First-principles data

r2SCAN predicts that a two-dimensional (2D) nanosheet of Bi₃SbTe₆ has a theoretical band gap of 1.2 eV. When GaAl3N4 (alloy, P63mc) is measured, the band gap is 5.2 eV (film, doped, 295 K, photoluminescence). PBE predicts that GaAl3N4 [Pm] (-3% uniaxial strain along [100]) has a theoretical band gap of 3.4 eV. Measurements on CaSnO3 (orthorhombic perovskite) find a band gap of 4.4 eV. PBE0@PBE gives cubic perovskite CaSnO3 [Pm-3m] a theoretical band gap of 4.7 eV. HSE06@PBE gives NbTaLi₂O₆ [#146] (+2.4% biaxial (0001) strain at constant perpendicular cell length) a theoretical band gap of 5.5 eV. PBE gives KNO2 [Cm] a theoretical band gap of 2.5 eV. In the lab, MoN (Fm-3m) shows a band gap of 0 eV (B1, a metal, no gap). PBEsol gives B1-molybdenum mononitride [#225] a theoretical band gap of 0.0 eV. r2SCAN gives Hf₃Si₃N₈ [#174] (in the unit cell of Ge₃Si₃N₈) a theoretical band gap of 1.6 eV. HSE06@PBE predicts that WMoSe2Te2 [P-6m2] (+2.25% uniaxial strain along [1-100], other dimensions held) has a theoretical band gap of 1.0 eV. B3LYP predicts that Al₃PAs₂ [#44] has a theoretical band gap of 2.8 eV. PBEsol predicts that Zn₂GeSiN₄ [#7] (-2.4% axial strain in the [001] direction) has a theoretical band gap of 2.6 eV. Experiment gives unstrained PbSeO3 (P21/m) a band gap of 3.17 eV. PBE0@PBE gives PbSeO3 [P21/m] (+1% uniaxial strain along [100]) a theoretical band gap of 4.7 eV. LAK predicts that Nb₃CS₂ [#164] (under 3 GPa) has a theoretical band gap of 0.0 eV. LDA gives SnPbSeTe [#123] (shear strain of +2.4% between the [110] and [001] directions) a theoretical band gap of 0.0 eV. LDA gives Ni3Ir [Pmm2] a theoretical band gap of 0.0 eV. In experiments on CuBr (F-43m), the band gap is 3.07 eV (zinc blende, 0 K, direct). PBE0 predicts that zinc blende copper(I) bromide (zinc-blende starting geometry) has a theoretical band gap of 2.4 eV. PBEsol gives AlGa₂InAs₄ [#6] (+2.4% axial strain along [010] at fixed cross-section) a theoretical band gap of 0.3 eV. PBE0 gives GaIn₅P₆ [#115] a theoretical band gap of 2.2 eV. Experimentally, unstrained Al2S3 (P61) has a band gap of 4.1 eV. HSE06@PBE predicts that hexagonal alpha-aluminum sulfide (+2% equibiaxial strain in (0001)) has a theoretical band gap of 4.1 eV. PW91 gives HZO [#88] a theoretical band gap of 4.3 eV. PBEsol predicts that NiCo₄Rh [#156] (+2.25% axial strain in the [1-100] direction) has a theoretical band gap of 0.0 eV. MS2 predicts that Bi₂SnTe₄ [#119] (+1% axial strain in the [001] direction) has a theoretical band gap of 0.0 eV. As measured, unstrained Al2O3 (θ, C2/m) has a band gap of 7.4 eV. PBEsol predicts that θ-alumina (+2.4% axial strain along [001] at fixed cross-section) has a theoretical band gap of 4.3 eV. optB88-vdW gives Pt2Si3C3Sn2 [P3m1] (on the lattice of Ge2Si3C3Sn2) a theoretical band gap of 0.0 eV. HSEsol gives TiSnBa₂O₆ [#225] a theoretical band gap of 4.3 eV. GW (G0W0@PBE) predicts that 3R-molybdenum disulfide (+1.5% equibiaxial strain in (0001)) has a theoretical band gap of 1.1 eV. HSE06 gives Cd3HgZnSe5 [P1] (Cm order with 33% unlike pairs) a theoretical band gap of 1.2 eV. Experimentally, ZnSnO3 (phase not stated) has a band gap of 3.5 eV (1e+20 carriers per cm³). PBE predicts that zinc metastannate [#8] has a theoretical band gap of 0.2 eV. HSEsol predicts that double perovskite NbScBa₂O₆ has a theoretical band gap of 4.2 eV. PBE gives NiCoFe₂ [#25] (shear strain of +1.2% between the [001] and [010] directions) a theoretical band gap of 0.0 eV. In the lab, unstrained Ga2O3 (C2/m) shows a band gap of 4.9 eV (bulk). HSE06@PBE predicts that β-Ga2O3 [C2/m] (+1% biaxial strain in the (001) plane) has a theoretical band gap of 3.5 eV. HSE06@PBE predicts that AlGaIn₂N₄ [#6] (shear strain of +3.6% between the [001] and [010] directions) has a theoretical band gap of 1.8 eV. As measured, unstrained Cs (bcc, Im-3m) has a band gap of 0 eV (a metal, no gap). r2SCAN gives Cs [Im-3m] (+1.5% biaxial strain in the (111) plane) a theoretical band gap of 0.0 eV.